| compound | space group | system | method | remark | result | expt. |
|---|---|---|---|---|---|---|
| Mo₂AlN₅ | P6₃/mmc, hexagonal | - | r2SCAN | - | theoretical band gap 0.00 eV | - |
| rhombohedral vanadium(III) sulphate | - | - | r2SCAN+U | - | magnetic moment 0.24 μB per atom | - |
| ScSn2SbS6 | P1 | - | rev-vdW-DF2 | - | Debye mean of the sound speeds 2.28 km/s; highest sound speed in any direction 4.60 km/s; lowest sound speed in any direction 1.60 km/s; acoustic impedance of a polycrystal 15.6 MRayl; least lattice thermal conductivity at 300 K by Cahill's model 0.51 W/(m K) | - |
| MgSc3GeN5 | Cmc21 | - | r2SCAN | - | volume 11.4 Å³ per atom | - |
| MnFeF6 | P-1 | - | r2SCAN+U | - | volume 12.4 Å³ per atom | - |
| ZrRh₂S₅ | C2/c, monoclinic | - | r2SCAN+rVV10 | - | magnetic moment 0.00 μB per atom | - |
| AlFe₂Si₄ | Fmm2, orthorhombic | - | r2SCAN | - | theoretical band gap 0.00 eV | - |
| Ru2VO5 | C2/c | - | r2SCAN+U | - | magnetic moment 0.12 μB per atom | - |
| HfAl3Si | Cmcm | - | r2SCAN | - | formation energy -0.25 eV per atom | - |
| V₂AlO₄ | P2₁2₁2₁, orthorhombic | - | r2SCAN+U | - | volume 10.6 Å³ per atom | V2AlO4 (Fd-3m): volume 9.82 Å³/atom (diffraction) |
| CrGeO₄H | Cc, monoclinic | - | r2SCAN | not an altermagnet | spin polarisation of a current along its best direction 0.00 %; largest altermagnetic splitting 0.00 eV; mean altermagnetic splitting 0.000 eV | - |
| YbLi₂GeS₄ | I-42m, tetragonal | - | HSE06 | - | theoretical band gap 2.01 eV | - |
| Al2RuO5 | Pnnm | - | r2SCAN | the magnetic order is undecided | largest atomic moment 0.57 μB; magnetisation 0.13 T; lead of parallel spins over the best other order -3 meV per magnetic atom | - |
| Zn2CrS4 | P1 | - | r2SCAN+rVV10 | the magnetic order is undecided | magnetic moment 0.42 μB per atom | - |
| TaSe | P-3m1, trigonal | - | r2SCAN+rVV10 | the magnetic order is undecided | largest atomic moment 0.05 μB; magnetisation 0.02 T; size of the spin polarisation at Fermi level 40 %; lead of parallel spins over the best other order 1 meV per magnetic atom | - |
| CuZn2FeO4 | P-3m1 | - | HSE06 | - | theoretical band gap 1.72 eV | - |
| NbRh₂NaO₆ | C2/m, monoclinic | - | r2SCAN | - | formation energy -1.70 eV per atom | - |
| SiOSe | Cmc2₁, orthorhombic | spin polarisation off | r2SCAN+rVV10 | - | density 3.38 g/cm³; cohesive energy 5.17 eV/atom | - |
| titanium sesquioxide (Ti₂O₃) | Cc, monoclinic | - | r2SCAN+U | - | shear modulus 78 GPa; Young's modulus 195 GPa | Ti2O3 (R-3c): shear modulus 94.5 GPa |
| Sn₂RhCo₃Ti₂ | Pn-3m, cubic | - | r2SCAN | - | largest atomic moment 1.40 μB; magnetisation 0.40 T; size of the spin polarisation at Fermi level 100 %; lead of parallel spins over the best other order 94 meV per magnetic atom | - |
| Ga₂MoAs₄ | P-6m2, hexagonal | - | r2SCAN | - | density 5.90 g/cm³; energy above competing phases 209 meV/atom; cohesive energy 3.42 eV/atom | - |
| Cu₂Mg Laves phase | - | - | r2SCAN | - | formation energy -0.13 eV per atom | formation enthalpy -35.1 kJ/mol (cubic, 298 K) |
| AuYBaSe₃ | Cmcm, orthorhombic | - | HSE06 | - | theoretical least direct gap 2.20 eV; theoretical band gap with spin-orbit coupling 1.88 eV | - |
| Be₈MgC₃N₂ | P-3m1, trigonal | - | diffusion Monte Carlo on cohesion (with LDA's fixed nodes, against r2SCAN) | - | correction by diffusion Monte Carlo to the cohesive energy -0.26 eV per atom | - |
| AgTi₅Ca | P2₁/m, monoclinic | - | r2SCAN | - | formation energy 0.02 eV per atom | - |
| Y₂Sr₃Si₃ | Fmm2, orthorhombic | - | r2SCAN | - | density 3.74 g/cm³; energy above competing phases 113 meV/atom; cohesive energy 3.97 eV/atom; states at Fermi level 0.09 per eV per atom | - |
| PtRh₄RuNb₂ | I4/mmm, tetragonal | - | r2SCAN | - | mass that the first step takes up as S 1.8 % | - |
| MoWN₄ | P2₁2₁2₁, orthorhombic | - | r2SCAN | - | formation energy -0.24 eV per atom | - |
| Fe₅AcP₃ | Cmcm, orthorhombic | - | r2SCAN | - | formation energy -0.56 eV per atom | - |
| Fe₃Mg₂LiTe₆ | P-31m, trigonal | - | r2SCAN | - | volume 24.0 Å³ per atom | - |
| RuLi₅O₄ | C2/m, monoclinic | - | HSE06 | - | theoretical band gap 3.01 eV | - |
| Mg₂Sc₂N | P-3m1, trigonal | - | r2SCAN | the magnetic order is undecided | largest atomic moment 0.15 μB; magnetisation 0.11 T; size of the spin polarisation at Fermi level 18 %; lead of parallel spins over the best other order 2.7 meV per magnetic atom | - |